Simulation summary

Compound  Symmetry  System  Method  Result  measured
tungsten(VI) oxytetrabromide  I4  -  G0W0@r2SCAN  minimum direct gap from r²SCAN-based G₀W₀ 2.31 eV; difference between the direct and fundamental band gaps (G0W0 from r2SCAN) 0.00 eV  -
GaLaBa2O5  Ima2  start: r²SCAN  G0W0@r2SCAN  minimum direct gap from r²SCAN-based G₀W₀ 5.90 eV; difference between the direct and fundamental band gaps (G0W0 from r2SCAN) 0.00 eV  -
ilmenite SnTiO3  -  start: r²SCAN  G0W0@r2SCAN  minimum direct gap from r²SCAN-based G₀W₀ 2.93 eV; difference between the direct and fundamental band gaps (G0W0 from r2SCAN) 0.49 eV  -
calcium thiocyanate  C2/m  start: r²SCAN  G0W0@r2SCAN  minimum direct gap from r²SCAN-based G₀W₀ 5.59 eV; difference between the direct and fundamental band gaps (G0W0 from r2SCAN) 0.27 eV  -
Si2H2BrCl  Pm  start: r²SCAN  G0W0@r2SCAN  minimum direct gap from r²SCAN-based G₀W₀ 4.61 eV; difference between the direct and fundamental band gaps (G0W0 from r2SCAN) 0.00 eV  -
sodium niobium oxide  R3c  start: r²SCAN  G0W0@r2SCAN  minimum direct gap from r²SCAN-based G₀W₀ 4.60 eV; difference between the direct and fundamental band gaps (G0W0 from r2SCAN) 0.00 eV  NaNbO3 (Pbcm): smallest direct gap 4.45 eV (295 K, spectroscopic ellipsometry)
IrBaNaH6  F-43m  -  G0W0@r2SCAN  minimum direct gap from r²SCAN-based G₀W₀ 5.27 eV; difference between the direct and fundamental band gaps (G0W0 from r2SCAN) 0.04 eV  -
WBa3O5Cl2  Imm2  -  G0W0@r2SCAN  minimum direct gap from r²SCAN-based G₀W₀ 5.54 eV; difference between the direct and fundamental band gaps (G0W0 from r2SCAN) 0.00 eV  -
sodium yttrium sulfide  R-3m  -  G0W0@r2SCAN  minimum direct gap from r²SCAN-based G₀W₀ 4.91 eV; difference between the direct and fundamental band gaps (G0W0 from r2SCAN) 0.89 eV  -
Tl5Se2I  I4/mcm  start: r²SCAN  G0W0@r2SCAN  minimum direct gap from r²SCAN-based G₀W₀ 1.29 eV; difference between the direct and fundamental band gaps (G0W0 from r2SCAN) 0.00 eV  -
RaCl2O4  C2/m  -  G0W0@r2SCAN  minimum direct gap from r²SCAN-based G₀W₀ 6.05 eV; difference between the direct and fundamental band gaps (G0W0 from r2SCAN) 0.00 eV  -
ZrGeTe4  Cmc21  start: r²SCAN  G0W0@r2SCAN  minimum direct gap from r²SCAN-based G₀W₀ 0.89 eV; difference between the direct and fundamental band gaps (G0W0 from r2SCAN) 0.10 eV  -
ZnGeAsP  I212121  start: r²SCAN  G0W0@r2SCAN  minimum direct gap from r²SCAN-based G₀W₀ 1.66 eV; difference between the direct and fundamental band gaps (G0W0 from r2SCAN) 0.00 eV  -
zinc-blende aluminium phosphide  -  -  G0W0@r2SCAN  minimum direct gap from r²SCAN-based G₀W₀ 4.49 eV; difference between the direct and fundamental band gaps (G0W0 from r2SCAN) 1.77 eV  smallest direct gap 3.62 eV (zincblende, 298 K)
BAsO3  Cc  start: r²SCAN  G0W0@r2SCAN  minimum direct gap from r²SCAN-based G₀W₀ 7.81 eV; difference between the direct and fundamental band gaps (G0W0 from r2SCAN) 0.34 eV  -
SrMg2N2  P63/mmc  start: r²SCAN  G0W0@r2SCAN  minimum direct gap from r²SCAN-based G₀W₀ 2.98 eV; difference between the direct and fundamental band gaps (G0W0 from r2SCAN) 0.00 eV  -
rhombohedral CsGeCl3  R3m  start: r²SCAN  G0W0@r2SCAN  minimum direct gap from r²SCAN-based G₀W₀ 3.37 eV; difference between the direct and fundamental band gaps (G0W0 from r2SCAN) 0.00 eV  -
NaK2BP2  Immm  start: r²SCAN  G0W0@r2SCAN  minimum direct gap from r²SCAN-based G₀W₀ 2.86 eV; difference between the direct and fundamental band gaps (G0W0 from r2SCAN) 0.36 eV  -
KF3  R-3m  start: r²SCAN  G0W0@r2SCAN  minimum direct gap from r²SCAN-based G₀W₀ 6.90 eV; difference between the direct and fundamental band gaps (G0W0 from r2SCAN) 0.06 eV  -
CdKAs3O6  R3  -  G0W0@r2SCAN  minimum direct gap from r²SCAN-based G₀W₀ 5.28 eV; difference between the direct and fundamental band gaps (G0W0 from r2SCAN) 0.09 eV  -
SbOBr  Ama2  start: r²SCAN  G0W0@r2SCAN  minimum direct gap from r²SCAN-based G₀W₀ 3.44 eV; difference between the direct and fundamental band gaps (G0W0 from r2SCAN) 0.01 eV  -
zinc cyanamide  R3m  -  G0W0@r2SCAN  minimum direct gap from r²SCAN-based G₀W₀ 5.45 eV; difference between the direct and fundamental band gaps (G0W0 from r2SCAN) 0.58 eV  -
TiHfCa2O6  P2_1/c  -  G0W0@r2SCAN  minimum direct gap from r²SCAN-based G₀W₀ 5.14 eV; difference between the direct and fundamental band gaps (G0W0 from r2SCAN) 0.00 eV  -
BeLiCsCl4  I-4  start: r²SCAN  G0W0@r2SCAN  minimum direct gap from r²SCAN-based G₀W₀ 9.12 eV; difference between the direct and fundamental band gaps (G0W0 from r2SCAN) 0.00 eV  -
AlScMgO4  R3m  -  G0W0@r2SCAN  minimum direct gap from r²SCAN-based G₀W₀ 7.13 eV; difference between the direct and fundamental band gaps (G0W0 from r2SCAN) 0.04 eV  -
Li2VO4H  Pmn2_1  -  G0W0@r2SCAN  minimum direct gap from r²SCAN-based G₀W₀ 6.98 eV; difference between the direct and fundamental band gaps (G0W0 from r2SCAN) 0.22 eV  -
Al2GaAsS3  Cm  start: r²SCAN  G0W0@r2SCAN  minimum direct gap from r²SCAN-based G₀W₀ 2.84 eV; difference between the direct and fundamental band gaps (G0W0 from r2SCAN) 0.15 eV  -
rubidium pyroselenite  P1  -  G0W0@r2SCAN  minimum direct gap from r²SCAN-based G₀W₀ 6.61 eV; difference between the direct and fundamental band gaps (G0W0 from r2SCAN) 0.10 eV  -
alumotantite (aluminium tantalate)  -  -  G0W0@r2SCAN  minimum direct gap from r²SCAN-based G₀W₀ 5.64 eV; difference between the direct and fundamental band gaps (G0W0 from r2SCAN) 0.14 eV  -
HgCdSiTe4  Pc  -  G0W0@r2SCAN  minimum direct gap from r²SCAN-based G₀W₀ 1.61 eV  -
potassium trichlorostannate  P2_12_12_1  start: r²SCAN  G0W0@r2SCAN  minimum direct gap from r²SCAN-based G₀W₀ 5.62 eV; difference between the direct and fundamental band gaps (G0W0 from r2SCAN) 0.34 eV  -
ZrCuSiAs-type LaZnAsO  P4/nmm  -  G0W0@r2SCAN  minimum direct gap from r²SCAN-based G₀W₀ 1.61 eV; difference between the direct and fundamental band gaps (G0W0 from r2SCAN) 0.00 eV  band gap 1.5 eV (tetragonal ZrCuSiAs-type, quoted from earlier work)